{"formula": "Pb₂La₂ZnW₂O₁₂", "sg": "R3̄, rhombohedral", "xc": "CHGNet 0.3.0 (machine-learned potential)", "softest optical mode frequency at q = 0 (negative if unstable) [1/cm]": 27.43}
{"formula": "Cd₃Bi₂S₂Cl₈", "sg": "C2/m, monoclinic", "xc": "PBEsol+D3(BJ)", "CBM effective mass [m0]": 0.76}
{"formula": "PdTe", "sg": "Fm3̄m, cubic", "xc": "MS2", "atomic volume [Å^3/atom]": 20.8, "experiment": "PdTe (P63/mmc): volume = 21.17 Å³/atom (diffraction)"}
{"formula": "Zr₄PtCu", "sg": "I422, tetragonal", "case": "-1% equibiaxial strain in (100)", "xc": "GGA-PBEsol", "atomic volume [Å^3/atom]": 18.9}